Calculated properties

orthorhombic VLiCs2O4 [Cmc21], (001) biaxial strain, ε∥ = +2%, ε⊥ = 0 by DFT (PBEsol) => average nearest-neighbor distance ⟨dNN⟩ 2.087 angstrom, min. Li–1NN distance 1.927 angstrom, maximum first-shell Li–neighbour separation r_max 2.077 angstrom
ZnTeMoO6, sheet, on the lattice of CdTeMoO6 by DFT (r2SCAN) => ionization energy 8.22 eV
SrSnO3 [R-3] by MACE-MPA-0 (machine-learned potential) => atomic volume 15.2 Å³/atom; vs measured: SrSnO3 (Pnma): volume = 13.13 Å³/atom (diffraction)
SrCaZr2O6 [P4/mmm] by DFT (PBE) => calculated density 4.731 g cm⁻³, average nearest-neighbor distance ⟨dNN⟩ 2.239 angstrom, a-axis lattice constant 4.146 angstrom, cell parameter along the c axis 8.292 angstrom, mean distance d_avg of the 12 nearest atoms from the Sr site 2.948 angstrom
trigonal ordered Mg0.5Zn0.5O [P3m1], at a pressure of 2.5 GPa by DFT (PBE) => calculated min. direct gap 1.568 eV; vs measured: Mg0.5Zn0.5O (alloy, P63mc): band gap = 4.5 eV (film)
trigonal TiO2 (titanium dioxide) [P3221] by PBEsol+U => calculated min. direct gap 3.924 eV; vs measured: TiO2 (anatase, I41/amd): smallest direct gap = 3.98 eV (experiment quoted from earlier work)
Si6C [R3m], -2.25% uniaxial strain along [11-20], other dimensions held by DFT (PBEsol) => average DOS within approximately ±0.4 eV of the Fermi level 0.129 states/eV per atom, total energy per atom referenced to zero strain 4.395 meV per atom, stress along the uniaxial loading direction (positive for tension) -3.667 GPa
cubic antiperovskite PbSr3O by MACE-MPA-0 (machine-learned potential) => longitudinal sound speed in the polycrystalline material 3.937 km s⁻¹, isotropic aggregate VS 2.414 km s⁻¹, Debye temperature derived from elastic moduli 261.4 K